rhombohedral GeTe: theory against experiment

Mean speed of sound: calculated: r2SCAN+rVV10 2.39 km/s | expt.: 2.19 km/s (polycrystal, 295 K, ultrasonic pulse-echo)
Shear modulus: calculated: DFT (LDA) 35.57 GPa; DFT-r2SCAN 24 GPa; PET-MAD-S 1.6 (machine-learned potential) 24.31 GPa; vdW-DF-cx 37.85 GPa; DFT-PBEsol 33.41 GPa; PET-OMat-S (machine-learned potential) 19.42 GPa; DFT-PBE 23.98 GPa; RPBE 17.78 GPa; DFT-HSE06 27 GPa; r2SCAN+rVV10 29 GPa; PET-OMAD-S (machine-learned potential) 27.52 GPa; optB88-vdW 23.13 GPa; MACE-MPA-0 (machine-learned potential) 14.93 GPa; WC 37.71 GPa | expt.: 23.4 GPa (ultrasonic pulse-echo time of flight); 20 GPa (resonant ultrasound spectroscopy at room temperature)
Transverse speed of sound: calculated: DFT-r2SCAN 2.003 km/s; PET-OMat-S (machine-learned potential) 1.82 km/s; r2SCAN+rVV10 2.161 km/s; PET-OMAD-S (machine-learned potential) 2.069 km/s; RPBE 1.801 km/s; MACE-MPA-0 (machine-learned potential) 1.602 km/s; vdW-DF-cx 2.513 km/s; optB88-vdW 1.994 km/s; rVV10 1.939 km/s; PW91 2.008 km/s; DFT-PBEsol 2.29 km/s; PET-MAD-S 1.6 (machine-learned potential) 2.018 km/s; DFT (LDA) 2.345 km/s; DFT-PBE 2.024 km/s | expt.: 1.74 km/s (polycrystal, 300 K, resonant ultrasound); 1.8 km/s (polycrystal, resonant ultrasound spectroscopy); 1.959 km/s (rhombohedral, ceramic, 300 K, ultrasonic flaw detector)